Experiment gives CdLi2Se4Sn (orthorhombic) a band gap of 2.2 eV. We ran MS-B86bl on CdLi2Se4Sn [I-42m] and found that its theoretical band-gap energy is 1.55 eV.

When PdPtS8Sn2 [P-1] is calculated with r2SCAN0, the theoretical band-gap energy is 1.88 eV.

When FeIn2RuSc2 [Amm2] is calculated with SOGGA, the theoretical band-gap energy is 0.00 eV.

We ran HSE12s on AgAl2YZn [I4mm] (same cell size and shape as YCuZnAl2) and found that its theoretical band-gap energy is 0.00 eV.

When BeP2Sr2 [Cmc21] is calculated with HSE12s (remark: doubtful), the theoretical band-gap energy is 0.22 eV.

As measured, CaMgSi (Pnma) has a band gap of 0.26 eV (photoemission). When CaMgSi [F-43m] is calculated with GGA-PBEsol, the theoretical band-gap energy is 0.63 eV.

Experiment gives unstrained GeS2 (amorphous) an optical gap of 3.07 eV (298 K, Tauc gap). We ran DD-RSH-CAM on germanium disulfide (GeS2) [P42/nmc] (under +1.2% shear between [100] and [001]) and found that its theoretical band-gap energy is 2.77 eV.

We ran HSE on CaRh2GaSi [I4mm] and found that its theoretical band-gap energy is 0.00 eV.